1. Pd5Ni in P-3m1: DFT-PBE average DOS within approximately ±0.2 eV of the Fermi level 1.681 states/eV per atom, spin polarization near EF -41.93 %, max. atomic spin moment ms 0.962 μ_B
2. Sn4C3Ge(11-20) surface in R3m, rhombohedral, 5.7 Å thin film: DFT-PBE (remark: doubtful) average DOS within approximately ±0.2 eV of the Fermi level 0.192 states/eV per atom
3. ZnCo3Br8, sheet: DFT-r2SCAN electron affinity (EA) 5.2 eV
4. HfTaN2 in P-6m2, (11-20) surface, 6.0 Å film: DFT-PBEsol workfunction 4.1 eV
5. ordered Hf0.75Zr0.25O2 in P-4m2, tetragonal, bismuth-on-hafnium substitution (BiHf) (site 1 of 2), x_Bi = 16.7%: mBJ (remark: doubtful) net spin magnetic moment per cell 0.375 μ_B, max. atomic spin moment ms 0.085 μ_B
6. ordered Hf0.5Zr0.5N(110) surface in P4/mmm, tetragonal, 6.8 Å thin film: DFT-PBEsol mean nearest-neighbour distance 2.200 Å, vertical distance between the film's topmost and bottommost nuclei 4.752 Å, shortest interatomic distance 2.123 Å
7. ordered ZrSeTe0.5S0.5, free-standing 2D crystal: DFT-PBEsol a-axis lattice constant 3.743 Å, mean nearest-neighbour distance 2.638 Å, z_max − z_min of the atomic positions 3.491 Å, average distance from Te to its 3 nearest neighbors 2.903 Å, average distance from S to its 3 nearest neighbors 2.539 Å
8. NaCrSe2(11-20) surface in R-3m, rhombohedral, 5.6 Å thin film: DFT-PBEsol max. atomic spin moment ms 2.897 μ_B
9. TaW3GeSi7 in Cm, monoclinic, neutral vacancy on the silicon sublattice (VSi) (site 6 of 7), cell size N_atoms = 36: DFT-PBE mean outward relaxation of the nearest neighbours around the defect 0.000 Å, largest displacement magnitude among host-lattice atoms 0.094 Å
10. galena (lead(II) sulfide): DFT-r2SCAN theoretical direct band gap 0.566 eV; vs experiment: smallest direct gap 0.41 eV (rocksalt, 300 K)
11. CaZn3O4(010) surface in Amm2, orthorhombic, 11.8 Å thin film: DFT-PBEsol (remark: doubtful: the cells may differ in a second way, such as a distortion that only some of them made, so their differences needn't come from the stated change) surface energy σ 0.8 J/m²
12. Na2PdC2(11-20) surface in P-3m1, trigonal, 4.5 Å thin film: GLLB-SC theoretical band gap 3.1 eV; vs experiment: bulk Na2PdC2 (P-3m1): smallest direct gap 2.09 eV (powder, diffuse reflectance)